PbVO2(SeO3)F (Pbca): theory against experiment

Volume
- calculated, PBE0: 14.89 Å³/atom
- calculated, BLYP: 16.1 Å³/atom
- calculated, vdW-DF3-opt2: 14.37 Å³/atom
- calculated, PBEsol: 14.29 Å³/atom
- calculated, r2SCAN+D3: 14.22 Å³/atom
- calculated, MS2: 14.44 Å³/atom
- calculated, SCAN: 14.34 Å³/atom
- calculated, r2SCAN: 14.48 Å³/atom
- calculated, PBE: 15.34 Å³/atom
- calculated, LAK: 14.84 Å³/atom
- calculated, LDA: 13.51 Å³/atom
- calculated, revPBE+D3: 14.75 Å³/atom
- calculated, r2SCAN+rVV10: 14.1 Å³/atom
- calculated, HSE06: 14.93 Å³/atom
- measured: 14.46 Å³/atom (293 K, diffraction)